Calculated properties

| Formula | Space group | Case | Method | Volume per atom [Å³ per atom] | measured |
|---|---|---|---|---|---|
| YSc₃Ag₄ | P4/mmm | - | SevenNet-0 (machine-learned potential) | 21.4 | - |
| Rb₂Na₂SeTe | P4mm | - | LAK | 34.2 | - |
| chalcopyrite BeGeAs₂ | - | - | DFT-r2SCAN | 19.8 | - |
| BaWF₆ | Fm3̄m | - | DFT (LDA) | 21.9 | - |
| Nb₅Pd | Cmmm | - | PET-OMat-S (machine-learned potential) | 17.8 | - |
| Y₆Sb₃AsSe₂ | C2 | - | PET-OMat-S (machine-learned potential) | 27.1 | - |
| Mg₂SiO₄ | P3̄m1 | +2.4% uniaxial strain along [1-100] | DFT-PBEsol | 10.6 | unstrained Mg2SiO4 (Pnma): volume = 10.37 Å³/atom (295 K, diffraction) |
| CoPtSi₂ | Pmc2₁ | - | BEEF-vdW | 13.5 | - |